Simulation summary

* CdZn3S4 (P-43m): r2SCAN mean atomic volume 20.9 Å³ per atom
* manganic chloride (R-3c): r2SCAN+rVV10 maximum on-site magnetic moment 4.00 μB, Js 0.55 T, energy of the lowest non-ferromagnetic order relative to the ferromagnetic state 31 meV per magnetic atom
* SrZnSb2 (P4/nmm): r2SCAN, from the optical spectrum Drude plasma frequency 4.46 eV
* NaGeTaO5 (C2/c): r2SCAN+rVV10 mean atomic volume 12.6 Å³ per atom [expt.: volume = 12.75 Å³/atom (diffraction)]
* CsK3Au3 (P6_3/m): r2SCAN solar absorptance of a flat surface 71 %, luminous transmittance in daylight (200 nm film) 0.0 %, Ep,mid/Ep,max of the three principal plasma energies 0.35
* AsSCl (P2_1/c): HSE06+D3 calculated minimum direct energy gap 3.10 eV, D_calc 3.30 g/cm^3
* BaI2·2H2O (C2/c): r2SCAN enthalpy of formation -1.43 eV/atom [expt.: formation enthalpy = -1.403 eV/atom (monoclinic, 298 K)]
* silver(I) cyanate (P2_1/m): r2SCAN+rVV10 magnetic moment 0.00 μB per atom
* Li2CrO2F (P-3m1): a learned potential, quasi-harmonic to first order, on a structure that the potential relaxed and DFT didn't mean linear thermal expansivity at 300 K calculated with a machine-learned force field (MLFF) 18.1 ppm/°C, MLIP-predicted mode-averaged Gruneisen parameter at T = 300 K 1.60, thermal pressure coefficient at 300 K from a machine-learning potential 5.92 MPa/K, linear thermal expansion coefficient along the a axis at 300 K from a machine-learning potential 13.9 ppm/°C, linear thermal expansivity parallel to b at T = 300 K (machine-learned force field) 13.9 ppm/°C, αc (300 K, MLIP) 26.5 ppm/°C
* TaNbS6 (P-1): r2SCAN+rVV10 mean atomic volume 19.1 Å³ per atom
* PbGeBr2Cl2 (P21/m): r2SCAN, of the electrons alone, at long wavelengths birefringence δ 0.230, index of refraction 2.292
* LiZnIn (P-6m2): PBEsol enthalpy of formation -0.16 eV/atom
* Ca2Ge3Te5 (Cm): r2SCAN enthalpy of formation -0.74 eV/atom
* RbNa2Bi (P6_3/mmc): r2SCAN with spin-orbit coupling r2SCAN+SOC band gap 0.04 eV, r2SCAN topological gap 0.04 eV
* CsKTeS2 (Cmc2_1): r2SCAN+rVV10, for one domain at 0 K abs(d33) 13.9 pC/N
* NaScS2 (P6_3/mmc), temperature: 300, bands: hse06, carriers: holes, doping: 19: strained cells' stresses (r2SCAN) longitudinal elastic constant supplied to AMSET 99 GPa